Calculated properties

VCrO<sub>2</sub>Cl<sub>2</sub> (space group Pmm2, No. 25) was studied in LDA+U (remark: without LO-TO splitting), where its ω<sub>max</sub>(Γ) equals 653 1/cm.
Within PBE+D3, MgZnCd4O6 (space group Cm) (remark: doubtful: the cell isn't fully relaxed) is found to have a volume of 15 Å^3/atom.
A neutral germanium self-interstitial (Ge<sub>i</sub>) in Ge<sub>3</sub>Si (space group R-3m, No. 166) (32-atom cell, Si-rich growth conditions) was studied in DFT (PBEsol), where its formation energy equals 2.8 eV.
Within revTPSS, carbon on the nitrogen site (CN) in Mg<sub>4</sub>HfN<sub>4</sub> (space group P-43m, No. 215) (1/16 substitution) (remark: doubtful: it includes the strain energy of another functional's geometry) is found to have a substitutional energy of 3.8 eV.
In the lab, the (111) surface of Mo (Im-3m) shows a work function of 4.4 eV (single crystal, (111) face, thermionic emission). the Mo (111) surface (film 6.3 angstroms in thickness) was studied in DFT (r2SCAN), where its work function equals 3.9 eV.
Within DFT (r2SCAN), silicon at a substitutional site (SiP) in a sheet of P (1/32 substitution) is found to have an electron affinity χ of 4.8 eV.
Within DFT (LDA), Bi4Se3SI4 (space group Pm) is found to have a computed E<sub>g</sub> of 1.3 eV.
the CaGa<sub>2</sub>C<sub>2</sub> (110) surface (space group P2/m, No. 10) (film 10.2 angstroms in thickness) was studied in DFT (PBE), where its DOS within ~0.2 eV of E<sub>F</sub> equals 0.240 states/eV per atom.